Crystal; Space group; Case; Method; Result; measured
BiSc2InN4; P4/mmm; in the YSc2InN4 lattice; DFT (PBEsol); "elastic stiffness coefficient c33 384.0 GPa; elastic stiffness coefficient c44 82.68 GPa"; -
LaYAlScO6; R3; -; PW91; "elastic stiffness coefficient c33 200.0 GPa; elastic stiffness coefficient c44 47.45 GPa; Poisson's ratio νH in the Hill approximation 0.288; polycrystalline P-wave velocity 6.614 km/s; shear sound speed (polycrystalline) 3.609 km/s; elastic Debye temperature θD 495.2 K"; -
h-boron nitride; P63/mmc; at 3 GPa; rev-vdW-DF2; "elastic stiffness coefficient c33 67.31 GPa; elastic stiffness coefficient c44 6.74 GPa; Poisson's ratio νH in the Hill approximation 0.239"; "BN (hexagonal layered, P63/mmc) at ambient pressure: C33 27 GPa (inelastic x-ray scattering); BN (hexagonal, P63/mmc) at ambient pressure: C44 2.52 GPa (pyrolytic), Poisson's ratio 0.23"
CsKBrI; P4mm; -; DFT (PBEsol); "elastic stiffness coefficient c33 13.42 GPa; elastic stiffness coefficient c44 2.54 GPa; Poisson's ratio νH in the Hill approximation 0.295; polycrystalline P-wave velocity 2.212 km/s; shear sound speed (polycrystalline) 1.192 km/s; elastic Debye temperature θD 110.0 K"; -
cadmoselite (cadmium selenide); -; -; PBE+D3(BJ); "elastic stiffness coefficient c33 80.33 GPa; elastic stiffness coefficient c44 11.67 GPa; Poisson's ratio νH in the Hill approximation 0.376; polycrystalline P-wave velocity 3.506 km/s; shear sound speed (polycrystalline) 1.562 km/s; elastic Debye temperature θD 171.9 K"; C33 83.6 GPa (hexagonal, single crystal, constant electric field), C44 13.17 GPa (single crystal, 298 K), Poisson's ratio 0.37, longitudinal speed of sound 3.57 km/s (single crystal, low temperature, resonant Brillouin scattering), transverse speed of sound 1.622 km/s (polycrystal, 295 K, ultrasonic pulse-echo), Debye temperature 181.7 K (at 0 K)
TaWTe4; P-6m2; -; rVV10; "elastic stiffness coefficient c33 49.05 GPa; elastic stiffness coefficient c44 14.42 GPa; Poisson's ratio νH in the Hill approximation 0.243"; -
Sb2O2BrI; P4mm; -; PBE+D3; "elastic stiffness coefficient c33 34.09 GPa; elastic stiffness coefficient c44 2.78 GPa; Poisson's ratio νH in the Hill approximation 0.340"; -
LuCo2GeSi; I4mm; -; DFT (PBE); "elastic stiffness coefficient c33 232.1 GPa; elastic stiffness coefficient c44 93.28 GPa"; -
CdBrI; P3m1; -; optB88-vdW; "elastic stiffness coefficient c33 23.08 GPa; elastic stiffness coefficient c44 5.86 GPa"; -
ThAl4C4; I4/m; -; DFT (r2SCAN); "elastic stiffness coefficient c33 400.2 GPa; elastic stiffness coefficient c44 102.7 GPa; Poisson's ratio νH in the Hill approximation 0.230; polycrystalline P-wave velocity 7.522 km/s; shear sound speed (polycrystalline) 4.452 km/s; elastic Debye temperature θD 632.4 K"; -
NaLiAl2Se4; P4/mmm; -; DFT (PBE); "elastic stiffness coefficient c33 140.7 GPa; elastic stiffness coefficient c44 27.19 GPa"; -
Sn; P63/mmc; -; DFT-LDA; "elastic stiffness coefficient c33 96.12 GPa; elastic stiffness coefficient c44 23.57 GPa; Poisson's ratio νH in the Hill approximation 0.249; empirical-model Hv 4.191 GPa; polycrystalline P-wave velocity 3.723 km/s; shear sound speed (polycrystalline) 2.153 km/s"; Sn (I41/amd): Poisson's ratio 0.33 (293 K, annealed), Vickers hardness 7 kgf/mm² (microhardness), longitudinal speed of sound 3.32 km/s (293 K, isotropic solid), transverse speed of sound 1.67 km/s (298 K)
moissanite-6H (silicon carbide); -; initialized in the P63mc phase; revPBE; "elastic stiffness coefficient c33 532.2 GPa; elastic stiffness coefficient c44 163.9 GPa"; C33 564 GPa (6H, 70 to 300 K), C44 168 GPa (6H, single crystal, 298 K, mixed polytype specimen, predominantly 6H)
In2GaAlO6; R3; -; DFT (PBEsol); "elastic stiffness coefficient c33 275.9 GPa; elastic stiffness coefficient c44 75.33 GPa; Poisson's ratio νH in the Hill approximation 0.314; polycrystalline P-wave velocity 6.884 km/s; shear sound speed (polycrystalline) 3.583 km/s; elastic Debye temperature θD 538.5 K"; -
SrPbSn2O6; P4/mmm; -; DFT (PBEsol); "elastic stiffness coefficient c33 301.9 GPa; elastic stiffness coefficient c44 81.46 GPa; Poisson's ratio νH in the Hill approximation 0.263; polycrystalline P-wave velocity 6.018 km/s; shear sound speed (polycrystalline) 3.414 km/s; elastic Debye temperature θD 475.3 K"; -
LiAlSi; P4/nmm; -; DFT (r2SCAN); "elastic stiffness coefficient c33 87.82 GPa; elastic stiffness coefficient c44 22.33 GPa; Poisson's ratio νH in the Hill approximation 0.278; polycrystalline P-wave velocity 6.526 km/s; shear sound speed (polycrystalline) 3.622 km/s; elastic Debye temperature θD 460.2 K"; -